## Hg3Tl2Te4 (C2/c, #15)
r²SCANh results
calculated minimum direct energy gap: 1.65 eV
experiment: optical gap 0.9 eV (at an unstated temperature)

## HgSO4 (Pmn21, #31)
r²SCAN0 results
calculated minimum direct energy gap: 4.99 eV